Computed values

| crystal | symmetry | system | theory | remark | highest Γ-point phonon frequency [cm⁻¹] | lab value |
|---|---|---|---|---|---|---|
| RhSrO$_{3}$ | Imma, no. 74 | - | PET-OMat-S (machine-learned potential) | without LO-TO splitting | 582 | - |
| GaNi$_{2}$Zr$_{2}$ | Cmmm, no. 65 | - | DFT-PBEsol | without LO-TO splitting | 262 | - |
| Ti$_{2}$S | P6$_{3}$/mmc, no. 194 | - | DFT-r2SCAN | without LO-TO splitting | 358 | - |
| Al$_{2}$AgNaS$_{4}$ | I-4, no. 82 | (001) biaxial strain, ε$_{∥}$ = +2%, ε$_{⊥}$ = 0 | HISS | without LO-TO splitting | 439 | - |
| blue gold (In$_{2}$Au) | - | -1.6% axial strain in the [111] direction | DFT-HSE06 | without LO-TO splitting | 122 | - |
| Tl$_{2}$AsBi | I-42d, no. 122 | - | DFT (LDA) | without LO-TO splitting | 186 | - |
| GaHf$_{2}$Sb$_{3}$ | P-4m2, no. 115 | - | DFT-PBEsol | without LO-TO splitting | 202 | - |
| VTi$_{3}$CN$_{3}$ | P4mm, no. 99 | - | PET-MAD-S 1.6 (machine-learned potential) | without LO-TO splitting | 607 | - |
| hexagonal perovskite Ta$_{4}$Ba$_{5}$O$_{15}$ | - | +1.6% axial strain in the [1-100] direction | PET-OMat-S (machine-learned potential) | without LO-TO splitting | 828 | - |
| NiCoZr$_{2}$ | P2$_{1}$/m, no. 11 | (001) biaxial strain, ε$_{∥}$ = +1%, ε$_{⊥}$ = 0 | DFT-PBEsol | without LO-TO splitting | 212 | - |
| AgLaTe | P4/nmm, no. 129 | -0.75% axial strain in the [100] direction | PET-MAD-S 1.6 (machine-learned potential) | without LO-TO splitting | 135 | - |
| SnMo$_{4}$PN$_{2}$ | P-6m2, no. 187 | - | MACE-MPA-0 (machine-learned potential) | doubtful: it relaxed to a cell whose proportions differ from the given one's by over 8%; without LO-TO splitting | 400 | - |
| Sn2Si3C3 | Pm | +1% biaxial strain in the (100) plane, other dimensions held | PET-MAD-S 1.6 (machine-learned potential) | without LO-TO splitting | 1067 | - |
| TaNa$_{3}$Se$_{4}$ | I-42m, no. 121 | - | DFT-r2SCAN | without LO-TO splitting | 276 | - |
| BaCaSiBi | Pmmm, no. 47 | - | DFT-r2SCAN | without LO-TO splitting | 171 | - |
| CrAu$_{2}$O$_{2}$ | P-3m1, no. 164 | -0.5% equibiaxial strain in (0001) | DFT-PBEsol | without LO-TO splitting | 549 | - |
| Ga$_{2}$Fe$_{2}$YC | P4/mmm, no. 123 | +1.5% equibiaxial strain in (001) | PET-OMat-S (machine-learned potential) | without LO-TO splitting | 468 | - |
| TiHfN | P4/nmm, no. 129 | - | PET-MAD-S 1.6 (machine-learned potential) | without LO-TO splitting | 532 | - |
| ZnZrTi$_{2}$ | P4mm, no. 99 | - | MACE-MPA-0 (machine-learned potential) | without LO-TO splitting | 225 | - |
| Ga$_{5}$InSb$_{6}$ | P31m, no. 157 | - | DFT-PBEsol | without LO-TO splitting | 220 | - |
| Ni$_{8}$CrV | P4/m, no. 83 | - | DFT-PBEsol | without LO-TO splitting | 285 | - |
| Cd$_{3}$Se$_{2}$Te | P3m1, no. 156 | -1.5% equibiaxial strain in (0001) | DFT-PBEsol | without LO-TO splitting | 194 | - |
| TiNbRu | I4mm | - | PET-MAD-S 1.6 (machine-learned potential) | without LO-TO splitting | 302 | - |
| In$_{4}$ZnMgO$_{8}$ | F-43m, no. 216 | -0.75% axial strain in the [111] direction | DFT-PBEsol | without LO-TO splitting | 581 | - |
| Hg$_{3}$Cd$_{3}$Se$_{2}$Te$_{4}$ | Cm, no. 8 | -1.2% axial strain in the [010] direction | Stillinger-Weber (force field) | without LO-TO splitting | 235 | - |
| zinc-blende AlSb | - | +1.6% equibiaxial strain in (110) | DFT-r2SCAN | without LO-TO splitting | 310 | unstrained AlSb (F-43m): highest zone-centre phonon 319 cm⁻¹ (infrared reststrahlen reflectivity) |
| VTe$_{2}$ | R3m, no. 160 | - | r2SCAN+rVV10 | without LO-TO splitting | 295 | - |
| SrMgCu2 | R-3m | - | HISS | without LO-TO splitting | 279 | - |
| Pt$_{2}$TaS$_{3}$Se$_{3}$ | P3m1, no. 156 | - | r2SCAN+D3(BJ) | without LO-TO splitting | 339 | - |
| TaW3 | Cmcm | - | DFT-PBEsol | without LO-TO splitting | 216 | - |
| Fe8Ga | I4/mmm | - | DFT-r2SCAN | without LO-TO splitting | 294 | - |
| GaAu$_{2}$Y$_{2}$ | Cmmm, no. 65 | - | DFT-PBEsol | without LO-TO splitting | 180 | - |